Computed values

At the PBE level, a neutral v(In) center (site 1 of 5) in In₅AlN₆ [P3m1, trigonal] (36-atom simulation cell) shows a mean outward shift of the defect site's first shell of neighbours of 0.208 Å and a largest shift of a host atom of 0.268 Å.
At the PBE level, 8H-ZnS shows a lattice constant a of 3.848 Å and a lattice constant c of 25.17 Å. In the lab, it shows a = 3.82, c = 24.96 Å (8H).
At the SevenNet-l3i5 (machine-learned potential) level, a Bi(Se) center in a sheet of PtSSe (on 1 of 12 sublattice sites) shows a substitution energy of 0.17 eV.
At the PBEsol level, a (001) slab of PdNiGe [P4/nmm, tetragonal] (thickness t = 18.6 Å) shows a density of states within about 0.2 eV of the Fermi level of 0.173 states/eV per atom.
According to HSE03, CdSnSiGeO7 [P1] has a calculated band gap of 3.55 eV.
According to PBEsol0, a (100) slab of Ca₄P₂O [I4/mmm, tetragonal] (thickness t = 4.5 Å) has an ionization energy of 3.77 eV.
According to r2SCAN+D3(BJ), HfSnS₄ [P2/m, monoclinic] has a mean spacing of the layers of 5.915 Å.
According to PW91, the (001) surface of Mg2ZnO3 [Immm] (18.1 Å film) has a calculated smallest direct gap of 1.528 eV.
At the r2SCAN+D3(BJ) level, LaSO [Cmce, orthorhombic] shows a volume of 19.3 Å³ per atom. In the lab, it shows a volume of 19.43 Å³/atom (diffraction).
According to PBE, CdPd₇Si₄ [Cm, monoclinic] (distant pair) (remark: doubtful: it includes the strain energy of another functional's geometry) has an interaction energy of the pair (negative for attraction) of -1.075 eV.
At the PBE level, TiNbGe₂Si₂ [C2, monoclinic] shows a volume of 15.4 Å³ per atom.
According to PBE+D3, In₃Te₄ [R-3m, rhombohedral] has a density of states within about 0.2 eV of the Fermi level of 0.239 states/eV per atom.
At the PBE level, a (110)-oriented slab of WSi₂ (thickness ≈ 9 Å) shows a density of states within about 0.2 eV of the Fermi level of 0.485 states/eV per atom.
According to PBEsol, SiGeC₂ [Cm, monoclinic] has a density of 4.669 g/cm³, a mean distance to the nearest neighbour of 1.904 Å, a lattice constant a of 5.450 Å, a lattice constant b of 9.436 Å, a lattice constant c of 5.175 Å and a β of the conventional cell of 90.00 °.
According to PBEsol, a (10-10) slab of TaSiC₂ [P6₃mc, hexagonal] (thickness t = 11.1 Å) has a density of states within about 0.2 eV of the Fermi level of 0.286 states/eV per atom.
According to optB88-vdW, Ti₃GeO₈ [P3m1, trigonal] (remark: doubtful: it includes the strain energy of another functional's geometry) has an energy of mixing from TiO2 and GeO2 in the P63/mmc structure of -28.40 meV/atom.